Simulation summary

We ran HSE06 hybrid DFT on cubic ScTaCr₄ [No. 216] and found that its bulk elastic modulus is 223 GPa.
We ran GGA-PBEsol on the (11-20) trigonal Fe₂Co₃Pd₃ surface [No. 156] (4.0 Å thick) and found that its specific surface energy is 2.26 J/m^2.
Experiment gives CdSe0.6Te0.4 (hexagonal, P63mc) a band gap of 1.55 eV (film, optical absorption). When tetragonal Cd₅Se₃Te₂ [No. 119] is calculated with HSE06 hybrid DFT, the calculated maximum gap around the Fermi energy is 1.388 eV and the calculated gap between the highest occupied and lowest unoccupied levels is 1.388 eV.
When monoclinic Ag₈PdZnAl₂ [No. 8] (two solute atoms near each other) is calculated with SCAN+rVV10 (remark: doubtful: it includes the strain energy of another functional's geometry), the pair interaction energy (negative = attractive) is -0.035 eV.
When the (110) surface of TiRhCoZn [F-43m] (6.2 Å film) is calculated with HSE06 hybrid DFT, the calculated band-gap energy is 0.00 eV.
We ran r2SCAN meta-GGA on the (010) monoclinic Zr₂TiN₂ surface [No. 12] (4.6 Å thick) and found that its DOS within ~0.2 eV of EF is 0.462 states/eV per atom.
When monoclinic WSn₃S₄Se₄ [No. 8] is calculated with r2SCAN meta-GGA, the DOS within ~0.4 eV of EF is 0.362 states/eV per atom.
We ran PET-MAD-S 1.6 (machine-learned potential) on orthorhombic PdGa₃ [No. 63] and found that its bulk elastic modulus is 77 GPa.
When the (111) surface of vacancy-ordered double perovskite Cs2HfBr6 [Fm-3m] (12.4 Å film) is calculated with r2SCAN meta-GGA, the ionisation energy is 6.56 eV.
We ran r2SCAN meta-GGA on Sb substituting for Sn in SnSi4 [C2/m] (1 in 6) and found that its cell length a is 13.24 Å, its b-axis length is 4.005 Å, its unit-cell parameter c is 9.759 Å, its mean dopant–neighbour distance over the 4 closest atoms is 2.609 Å and its volume change per atom is -0.284 %.
We ran GGA-PBEsol on orthorhombic Ba₃RuO₅ [No. 71] and found that its DOS within ~0.4 eV of EF is 0.394 states/eV per atom, its degree of spin polarisation around EF is -15.63 % and its maximum site-projected spin moment is 0.511 Bohr magnetons.
We ran r2SCAN meta-GGA on a neutral indium antisite on the yttrium site in cubic Y₆In₂CO [No. 225] (pure-element reservoirs, 30-atom supercell) and found that its E_f is 1.72 eV.
We ran r2SCAN+SOC on a neutral Pt-on-Se antisite (site 4 of 6) in Hf4PtSe6Te4 [P3m1] (45-atom cell, from the pure elements) (remark: doubtful: it includes the strain energy of another functional's geometry) and found that its E_f is 2.06 eV.
When Mn substituting for Ir in Ca2IrInN [P4/mmm] (1 in 6) is calculated with r2SCAN meta-GGA (remark: doubtful), the total spin magnetic moment of the cell is 2.737 Bohr magnetons.
When a (110) slab of EuIn₄ (~9 Å thick) is calculated with r2SCAN meta-GGA, the net spin moment is 1.46 Bohr magnetons per atom.
When the (001) surface of Nb8V2Mo [C2/m] (10.6 Å film) is calculated with HSE06 hybrid DFT, the calculated band-gap energy is 0.00 eV.
We ran HISS+SOC on the (010) monoclinic Cs₂TiF₄Cl₂ surface [No. 12] (6.9 Å thick) and found that its calculated minimum direct band gap is 5.709 eV.
We ran PET-OMat-S (machine-learned potential) on a sulfur atom occupying a selenium lattice site (site 7 of 8) in trigonal HfZrSn₂Se₈ [No. 156] (1 out of 32) (remark: doubtful: it includes the strain energy of another functional's geometry) and found that its substitutional energy is -0.32 eV.
We ran r2SCAN meta-GGA on the (110) tetragonal Zr₄PdAu surface [No. 123] (9.3 Å thick) and found that its average nearest-neighbour interatomic distance is 2.831 Å, its separation of the film's two opposite outermost atomic planes is 6.944 Å and its closest atom–atom distance is 2.712 Å.
We ran HSE06 hybrid DFT on a neutral selenium vacancy in a sheet of ZrTiSe₂Te₂ (36-site supercell) and found that its calculated gap between the highest occupied and lowest unoccupied levels is 0.000 eV.
We ran GGA-PBEsol on hexagonal Ti₆SnGePt [No. 174] and found that its E_f is -0.57 eV per atom.
We ran r2SCAN meta-GGA on Mo substituting for Ta in TaRhCo4 [F-43m] (1 in 4) (remark: doubtful) and found that its cell length a is 6.647 Å, its mean dopant–neighbour distance over the 16 closest atoms is 2.771 Å and its volume change per atom is -0.500 %.
We ran r2SCAN meta-GGA on the (100) surface of Pb2CdS3 [Immm] (8.0 Å film) and found that its ionisation energy is 4.82 eV.
We ran PBE0 on rhombohedral K₂H₆PbO₆ [No. 148] and found that its calculated maximum gap around the Fermi energy is 4.611 eV and its calculated gap between the highest occupied and lowest unoccupied levels is 4.611 eV.